Calculations on CaFeSi2O6 hedenbergite (+2% biaxial strain parallel to (100), zero out-of-plane strain) with PBEsol yield a ⟨d_NN⟩ of 1.747 angstrom, a shortest O–neighbor distance in the first coordination shell of 1.606 angstrom and a maximum distance from O to its first-shell neighbors of 1.699 angstrom.
Calculations on rhombohedral In2AlGaO6 [R3, rhombohedral] (biaxial ε_∥ = -1%, (0001) plane) with PET-OMat-S (machine-learned potential) yield an E_strained − E_unstrained of 2.686 meV atom⁻¹ and a ⟨σ_∥⟩ (tension positive) of -3.976 GPa.
With PET-OMAD-S (machine-learned potential), we obtain for TiVGe4 [F222] (-2.4% biaxial strain in the (001) plane, other dimensions held) an E_strained − E_unstrained of 15.86 meV atom⁻¹ and a ⟨σ_∥⟩ (tension positive) of -7.633 GPa.
Calculations on trigonal Cd4Hg2SSe5 [P3m1, trigonal] (biaxial ε_∥ = -0.8%, (11-20) plane) with PBE+D3(BJ) yield an E_strained − E_unstrained of 0.767 meV atom⁻¹ and a ⟨σ_∥⟩ (tension positive) of -0.466 GPa.
With PBEsol, we obtain for beta-Zn2V2O7 an electron effective mass m* of 1.34 mₑ.
With PBE+D3(BJ), we obtain for 1T-HfS2 (biaxial ε_∥ = +1.6%, (0001) plane) a static ε_r of 30.4. In the lab, unstrained HfS2 (CdI2 type, P-3m1) shows a static permittivity of 20.5 (in the basal plane, 298 K, from oscillator fit to reflectance, infrared reflectance).
Calculations on InGaAl2P4 [R3m] (+1.5% uniaxial strain along [0001], other dimensions held) with PET-OMat-S+D3(BJ) (machine-learned potential) yield an E_strained − E_unstrained of 2.286 meV atom⁻¹ and an applied uniaxial stress (σ > 0 for tension) of 2.303 GPa.
With SCAN, we obtain for cubic Cu3Ni [Pm-3m, cubic] (remark: doubtful: it includes the strain energy of another functional's geometry) a ΔH_f of 0.04 eV/atom.
Calculations on monoclinic C2Ge5Si5 [Pm, monoclinic] with PBEsol yield an atomic volume of 17.5 Å³/atom.
Calculations on NbMoSe3Te [P3m1] with rev-vdW-DF2 yield an atomic volume of 22.4 Å³/atom.
With PET-OMAD-S (machine-learned potential), we obtain for monoclinic Sr3Pb3Nb4S16 [C2/m, monoclinic] an atomic volume of 26.4 Å³/atom.
Calculations on Li2BaGa2 [I4/mmm] with PBEsol yield a ΔH_f of -0.29 eV/atom.
Calculations on orthorhombic Ga2AlAs3 [Imm2, orthorhombic] (biaxial ε_∥ = -0.8%, (001) plane) with PBEsol yield a lowest zone-center optical phonon frequency (negative if imaginary) of 73.00 cm-1.
With LDA, we obtain for 3R-AgInO2 a calculated minimum direct band gap of 1.002 eV. In the lab, it shows a smallest direct gap of 3.0 eV (3-layer polytype, powder, diffuse reflectance).
With GW (G₀W₀@PBE), we obtain for monoclinic HfZrS4 [P2/m, monoclinic] a calculated band gap of 1.53 eV.
With PBE, we obtain for B2 TiCu [Pm-3m, cubic] (initially CsCl-type) an atomic volume of 14.7 Å³/atom. When TiCu (P4/mmm) is measured, the volume is 14.08 Å³/atom (diffraction).